CsCl-type LiAg (Pm$\bar{3}$m, #221) | LDA (VWN) | computed energy gap: 0.00 eV
BeZnSeTe (P3m1, #156), -0.5% equibiaxial strain in (0001) | PET-OMat-S+D3(BJ) (machine-learned potential) | atomic volume: 22.0 Å3/atom
VGa$_{2}$ (P6/mmm, #191) | WC | density of states within about 0.2 eV of the Fermi energy: 0.721 states/eV per atom | average v$_{F}$: 2.810 10⁵ m/s
ZrMo (Pm$\bar{3}$m, #221), constrained to the TiMo lattice | PBE | density of states within about 0.2 eV of the Fermi energy: 1.323 states/eV per atom | average v$_{F}$: 5.364 10⁵ m/s
Ti$_{2}$NbVN$_{4}$ (Cmmm, #65) | PBEsol | atomic volume: 9.4 Å3/atom
ZnO (F-43m), +1% biaxial strain in the (111) plane | PET-OMat-S (machine-learned potential) | energy difference ΔE with respect to the unstrained lattice: 1.825 meV/atom | mean in-plane stress σ$_{∥}$ (positive = tensile): 2.309 GPa
VZn$_{3}$ (Pm$\bar{3}$m, #221), P = 2 GPa | PBEsol | a-axis length: 3.748 Å | crystal density: 7.794 g/cm³ | mean NN distance: 2.650 Å | shortest center-to-vertex distance in the V coordination polyhedron: 2.650 Å | maximum distance from V to its first-shell neighbors: 2.650 Å | volumetric change: -1.398 %; vs expt.: VZn3 (Pm-3m) at ambient pressure: a = 3.848 Å (diffraction)
Ga$_{3}$BAs$_{4}$ (P$\bar{4}$3m, #215) | PBEsol | crystal density: 5.292 g/cm³ | mean NN distance: 2.261 Å | a-axis length: 5.463 Å | avg. distance from Ga to its 4 NNs: 2.446 Å | avg. distance from B to its 4 NNs: 2.150 Å
W$_{3}$Ru (Pm$\bar{3}$m, #221), constrained to the W$_{3}$Ni lattice | r2SCAN | density of states within about 0.2 eV of the Fermi energy: 0.868 states/eV per atom | average v$_{F}$: 6.431 10⁵ m/s | ħω_p (directional average): 8.707 eV | ⟨ρλ⟩ (orientational average): 4.811 10⁻¹⁶ Ω m²
face-centered cubic Pt, under uniaxial strain of +4.5% in the [110] direction | MACE-MPA-0 (machine-learned potential) | atomic volume: 15.8 Å3/atom; vs expt.: unstrained Pt (Fm-3m): volume = 15.08 Å³/atom (diffraction)
Ga2PSb (P-4m2) | PBEsol | atomic volume: 24.0 Å3/atom
face-centered cubic Al, +1.6% equibiaxial strain in (111) | AM05 | density of states within about 0.2 eV of the Fermi energy: 0.394 states/eV per atom | average v$_{F}$: 14.75 10⁵ m/s | ħω_p (directional average): 12.43 eV | basal-plane Drude plasma energy ħω_p: 12.57 eV | Drude plasma energy ħω_p along the c axis: 12.13 eV | ⟨ρλ⟩ (orientational average): 5.046 10⁻¹⁶ Ω m²; vs expt.: unstrained Al (Fm-3m): plasma energy = 12.5 eV (298 K, intraband Drude strength, optical), plasma energy = 12.5 eV (Drude fit to optical data), product of resistivity and mean free path = 7.6 10⁻¹⁶ Ω m² (single crystal, by Fuchs' model, residual resistivity against thickness)
anti-NiAs-type NbN | PBEsol | ρλ figure of merit for basal-plane transport: 23.92 10⁻¹⁶ Ω m² | ρ$_{0λ}$ along c: 16.08 10⁻¹⁶ Ω m²
brucite MgH$_{2}$O$_{2}$ | PBE+D3(BJ) | a-axis length: 3.153 Å | lattice parameter c: 4.584 Å | crystal density: 2.454 g/cm³ | mean NN distance: 1.191 Å | shortest center-to-vertex distance in the H coordination polyhedron: 0.965 Å | maximum distance from H to its first-shell neighbors: 0.965 Å; vs expt.: a = 3.147, c = 4.769 Å (brucite), density = 2.37 g/cm³ (brucite, 298 K)
rock salt PbS, P = 3 GPa | PET-OMAD-S (machine-learned potential) | bulk elastic modulus: 66 GPa; vs expt.: PbS (Fm-3m) at ambient pressure: bulk modulus = 52.9 GPa
AlGa$_{2}$N$_{2}$P (I$\bar{4}$m2, #119) | SevenNet-0 (machine-learned potential) | bulk elastic modulus: 109 GPa
CsO (P6$_{3}$/mmc, #194) | PBEsol | crystal density: 5.046 g/cm³ | mean NN distance: 2.283 Å | a-axis length: 4.788 Å | lattice parameter c: 9.872 Å | ⟨d⟩ from the Cs site to its 6 NNs: 3.059 Å; vs expt.: CsO (Immm): density = 4.74 g/cm³ (powder, X-ray density)
InPd$_{2}$Sb (P$\bar{6}$m2, #187) | optB88-vdW | atomic volume: 21.3 Å3/atom
NaCl-type ScSb | PBEsol | total EPC strength λ: 0.116 | mean free path of electrons at room temperature: 25.61 nm
Ga$_{2}$PAs (P$\bar{4}$m2, #115), constrained to the In$_{2}$PAs lattice | B3LYP | computed energy gap: 0.47 eV; vs expt.: unstrained GaP0.5As0.5 (alloy, F-43m): band gap = 2.05 eV
AuGa$_{2}$ (Fm$\bar{3}$m, #225), under uniaxial strain of +1.2% in the [001] direction | r2SCAN (remark: without LO-TO splitting) | highest-frequency Γ mode without LO–TO splitting: 151 cm-1
K$_{2}$O$_{6}$BrCl (R3m, #160) | SevenNet-0 (machine-learned potential) | G$_{H}$: 4.40 GPa | E$_{VRH}$: 11.86 GPa | elastic stiffness c11: 26.11 GPa | elastic stiffness c12: 15.38 GPa | elastic stiffness c13: 8.81 GPa | elastic stiffness c33: 12.04 GPa
KCdBi (P4/nmm) | PBEsol | elastic stiffness c44: 7.92 GPa | Poisson's ratio (Hill): 0.291 | polycrystalline P-wave velocity: 2.451 km/s | transverse elastic wave velocity in the polycrystal: 1.331 km/s | Θ$_{D}$ (elastic): 137.9 K
NaLi$_{7}$Se$_{4}$ (P$\bar{4}$3m, #215) | HSE06 | computed energy gap: 3.94 eV
CdPbF$_{4}$ (P4/mmm, #123) | PBEsol | transverse elastic wave velocity in the polycrystal: 1.841 km/s | Θ$_{D}$ (elastic): 251.2 K
GeSi$_{3}$ (P$\bar{4}$m2, #115) | PBEsol | atomic volume: 20.6 Å3/atom
fcc Au | LDA | Θ$_{D}$ (elastic): 165.2 K; vs expt.: Debye temperature = 165 K (fcc, 0 K, calorimetric)
CaMgGe$_{2}$O$_{6}$ (R$\bar{3}$, #148) | PET-OMAD-S (machine-learned potential) | atomic volume: 12.3 Å3/atom
Li$_{8}$SeS$_{3}$ (Pm$\bar{3}$m, #221) | PET-OMAD-S (machine-learned potential) | atomic volume: 15.6 Å3/atom
wurtzite AlN (P6$_{3}$mc, #186), +0.5% equibiaxial strain in (0001) | PET-MAD-S 1.6 (machine-learned potential) | atomic volume: 10.5 Å3/atom; vs expt.: unstrained AlN (P63mc): volume = 10.43 Å³/atom (diffraction)
Ag2CuRu (P3m1) | PET-OMat-S (machine-learned potential) | softest optical mode frequency at q = 0 (negative if unstable): 51.37 cm-1
merenskyite (PdTe$_{2}$), P = 2 GPa | PET-OMAD-S (machine-learned potential) | atomic volume: 23.2 Å3/atom; vs expt.: PdTe2 (P-3m1) at ambient pressure: volume = 23.90 Å³/atom (113 K, diffraction)